Computed values

| formula | symmetry | case | expt. | theory | calculated band gap [eV] |
|---|---|---|---|---|---|
| MgScCu<sub>2</sub> | - | thin film exposing the (10-10) face, about 11 Å thick, orientation given in the ordered crystal's axes, with gold in place of the outermost copper | - | hybrid DFT (HSE06) | 0.0 |
| (10-10) hexagonal MgCu<sub>3</sub>Zn<sub>2</sub> surface | P6<sub>3</sub>/mmc, no. 194 | film thickness 7.2 Å | - | r2SCAN+D4 | 0.0 |
| (110) tetragonal Ge<sub>2</sub>C surface | I4<sub>1</sub>/amd, no. 141 | film thickness 3.7 Å | - | HISS | 0.0 |
| rutile SnO2 | P42/mnm | (101) surface, 5.3 Å film | bulk SnO2 (P42/mnm): band gap = 3.3 eV (powder, diffuse-reflectance absorption edge) | DFT (r2SCAN) | 1.4 |
| (110) tetragonal IrPtNi<sub>3</sub>Al<sub>5</sub> surface | P4mm, no. 99 | film thickness 4.1 Å | - | HSEsol | 0.0 |
| rhombohedral Mg<sub>2</sub>In<sub>3</sub> | R-3m, no. 166 | - | - | hybrid DFT (HSE06) | 0.0 |
| trigonal Sr<sub>2</sub>YS<sub>3</sub> | P-3m1, no. 164 | - | - | HISS | 0.0 |
| rhombohedral NaBa<sub>3</sub>SrTa<sub>3</sub>O<sub>12</sub> | R-3m, no. 166 | - | - | hybrid DFT (HSE06) | 4.6 |
| (110) tetragonal Sc<sub>4</sub>PdIn<sub>3</sub> surface | P4/mmm, no. 123 | film thickness 9.3 Å | - | r2SCAN+D3(BJ) | 0.0 |
| (110) cubic NiCuAl<sub>2</sub> surface | Fm-3m, no. 225 | film thickness 10.3 Å | - | DFT (LDA) | 0.0 |
| tetragonal Ta<sub>3</sub>WRu<sub>2</sub> | P4/mmm, no. 123 | - | - | HISS | 0.0 |
| (110) cubic TiTaNbIr surface | F-43m, no. 216 | film thickness 8.9 Å | - | DFT (r2SCAN) | 0.0 |
| Pt7Sn3 | C2/m | (110) surface, 7.6 Å film | - | hybrid DFT (HSE06) | 0.0 |
| tetragonal MgLa<sub>2</sub>Y | P4mm, no. 99 | - | - | DFT (PBEsol) | 0.0 |
| Ca5Zn4Ge | - | (110) film, about 10 Å thick (on the ordered crystal's own axes), with Mg for the outermost Ca | - | hybrid DFT (HSE06) | 0.0 |
| O3-NaTiS2 | R-3m | (11-20) surface, 6.9 Å film | - | DFT (PBEsol) | 0.0 |